| Formula | Symmetry | Case | Method | Remark | Volume [A^3/atom] | experiment |
|---|---|---|---|---|---|---|
| rock-salt chromium nitride | Fm-3m, no. 225 | - | MACE-MPA-0 (machine-learned potential) | not the ground state | 8.7 | volume = 8.92 Å³/atom (diffraction) |
| Pt2RuNiSi4 | Pm | at 12 GPa | MACE-MPA-0 (machine-learned potential) | - | 13.5 | - |
| AsAl2BN4 | Cm, no. 8 | - | PBE+D3(BJ) | - | 9.4 | - |
| InGaZnO4 | R3m | +1.5% biaxial strain in the (0001) plane | GGA-PBE | - | 12.3 | - |